[HSE06] Ta5W3 (P4/mmm, No. 123), Zr(Ta) center (site 3 of 3), 1/20 substitution: density of states within about 0.4 eV of the Fermi level = 0.791 states/eV per atom
[TASK] In2ZrBr6 (R-3, No. 148): mean electron mass = 2.02 electron masses
[PBEsol] Ca2Ir2Ga(100) (Immm, No. 71), film thickness 4.0 Å: density of states within about 0.2 eV of the Fermi level = 0.844 states/eV per atom
[mTASK] galena (PbS), Rh(Pb) center, 1/16 substitution (remark: doubtful): net spin moment of the cell = 1.001 μB, largest spin moment on one atom = 0.532 μB
[PBEsol] Zr4CoNi (I422), (100) surface, 12.7 Å film: surface energy = 2.10 J/m²
[r²SCAN] SrAu2Sn2 (P4/nmm), (100) surface, 4.6 Å film (remark: doubtful): density of states within about 0.2 eV of the Fermi level = 0.527 states/eV per atom
[PBEsol+DMFT] CoAu2CuSn4 (P2/m): largest lasting moment of a d shell in the paramagnet = 0.241 μB, largest instantaneous moment of a d shell = 1.380 μB
[LDA] ZnP2 (Pna21, No. 33): calculated band gap = 1.35 eV [experiment: ZnP2 (P43212): band gap = 2.1 eV (single crystal, indirect gap)]
[LDA+U] LaNiO6At (P312), neutral La interstitial, 27-atom cell: net spin moment of the cell = 3 μB, largest spin moment on one atom = 0.867 μB
[PBEsol] MnFe9Pt2 (P4/mmm, No. 123), Co(Fe) center (site 3 of 4), 1/36 substitution (remark: doubtful): density of states within about 0.4 eV of the Fermi level = 1.250 states/eV per atom, spin polarisation near the Fermi level = -11.37 %, net spin moment of the cell = 61.41 μB, largest spin moment on one atom = 2.580 μB
[r2SCAN+D3(BJ)] CsIF (I4/mmm), (101) surface, 8.5 Å film: calculated band gap = 2.19 eV
[HSE12] ordered TiSi0.5Ge1.5 (C222, No. 21), Sn(Si) center, 1/6 substitution: density of states within about 0.4 eV of the Fermi level = 0.264 states/eV per atom
[PBEsol] SnGe3O8 (C2), Bi substituting for Ge (site 2 of 2), 1 in 6: substitution energy = 3.25 eV
[PBEsol] MnFe3Co (Imm2, No. 44) (remark: doubtful): lattice constant a = 2.412 Å, lattice constant b = 3.485 Å, lattice constant c = 12.10 Å, density = 9.191 g/cm³, mean distance to the nearest neighbour = 2.409 Å, shortest distance between two atoms = 2.403 Å
[HISS] V3Mo2Rh(101) (P4/mmm, No. 123), film thickness 5.7 Å (remark: doubtful: it includes the strain energy of another functional's geometry): surface energy = 3.15 J/m²
[SevenNet-0 (machine-learned potential)] ordered Al0.75In0.25N (Pm-3m, No. 221): shear modulus (Hill average) = 97.34 GPa, Young's modulus (Hill average) = 250.3 GPa, energy of mixing from InN and AlN in the Fm-3m structure = 303.0 meV/atom, Poisson's ratio (Hill average) = 0.285, longitudinal speed of sound in a polycrystal = 7.848 km/s, transverse speed of sound in a polycrystal = 4.301 km/s
[r²SCAN] CsLiCdO2 (P-1), (010) surface, 22.5 Å film: electron affinity = 1.97 eV
[HSEsol] alpha-Sn: density of states within about 0.4 eV of the Fermi level = 0.030 states/eV per atom
[r²SCAN] Ba2ScTiO6 (Fm-3m): density of states within about 0.4 eV of the Fermi level = 0.522 states/eV per atom, spin polarisation near the Fermi level = -56.64 %, shear modulus (Hill average) = 85.14 GPa, Young's modulus (Hill average) = 215.1 GPa, elastic constant C11 = 271.1 GPa, elastic constant C12 = 91.68 GPa
[HSE06] Cs2ZnSnTe3Se (Cm, No. 8): density = 4.960 g/cm³, mean distance to the nearest neighbour = 2.893 Å, lattice constant a = 7.279 Å, lattice constant b = 12.74 Å, lattice constant c = 7.512 Å, β of the conventional cell = 118.8 °
[HSE06] Ti3Ni2Si4(001) (C2/m, No. 12), film thickness 20.4 Å: calculated band gap = 0.00 eV
[r2SCAN+D3(BJ)-ATM] GaTaO4 (Pnc2, No. 30), V(Ta) (q = 0) center, 24 atoms per supercell: net spin moment of the cell = 5 μB, largest spin moment on one atom = 0.959 μB
[SCAN+rVV10] MgCdZnO3 (P63mc, No. 186), Zn(i) (q = 0) center, 48-atom supercell, elemental reference states (remark: doubtful: it includes the strain energy of another functional's geometry): defect formation energy = 2.09 eV
[r²SCAN] CuAl5(110) (Pmmm, No. 47), film thickness 6.7 Å: calculated band gap = 0.00 eV